- (11$\bar{2}$0) trigonal Ga$_4$NP$_2$Sb surface (P3m1, #156), film 9.5 angstroms in thickness: BLYP ionization energy 4.26 eV
- (11$\bar{2}$0) hexagonal KICl$_2$ surface (P6$_3$/mmc, #194), film 7.5 angstroms in thickness: DFT (LDA) ionization energy 5.55 eV
- rhombohedral HfZr$_2$S$_6$ (hafnium zirconium sulfide) (R$\bar{3}$, #148), isolated sheet, 2L: rVV10 ionization energy 6.56 eV
- rhombohedral Cd$_4$ZnS$_5$ (cadmium zinc sulfide) (R3m, #160), (11$\bar{2}$0) surface plane, film 4.0 angstroms in thickness: DFT (r2SCAN) ionization energy 6.26 eV
- hexagonal Cs$_2$AgAuTe$_2$ (cesium silver gold telluride) (P$\bar{6}$m2, #187), (11$\bar{2}$0) surface plane, film 4.7 angstroms in thickness: DFT (PBEsol) ionization energy 3.74 eV
- (10$\bar{1}$0) beta-Ge$_3$N$_4$ surface (P6$_3$/m, #176), film 13.9 angstroms in thickness: DFT (PBEsol) ionization energy 6.89 eV
- monoclinic Hf$_2$ZrSe$_6$ (hafnium zirconium selenide) (C2/m, #12), isolated sheet, 1 ML: rev-vdW-DF2 ionization energy 5.70 eV
- ZnLiNaSe2(010) (C2/m, no. 12), t_film = 4.0 Å: DFT (PBEsol) ionization energy 5.17 eV
- SrZn2P2 (P-3m1), (11-20) surface, 6.1 Å film: hybrid DFT (HSE06) ionization energy 4.30 eV; vs expt.: SrZn2P2 (P-3m1): ionisation energy 5 eV (powder, photoelectron yield spectroscopy)
- SrGaAlS4 (P4/nbm), (100) surface, 11.0 Å film: PBEsol+D3(BJ) ionization energy 6.41 eV
- K2MgH3F (Immm), (001) surface, 13.3 Å film: r²SCAN+D4 ionization energy 3.87 eV
- monoclinic Sc$_2$CrF$_8$ (scandium chromium fluoride) (C2/m, #12), (110) surface plane, film 5.1 angstroms in thickness: HISS ionization energy 8.42 eV
- tetragonal RbAuC$_2$ (rubidium gold carbide) (P4/mmm, #123), (110) surface plane, film 9.5 angstroms in thickness: DFT (LDA) ionization energy 4.87 eV
- orthorhombic Cs$_2$PdTe$_2$ (cesium palladium telluride) (Immm, #71), (010) surface plane, film 8.2 angstroms in thickness: hybrid DFT (HSE06) ionization energy 4.20 eV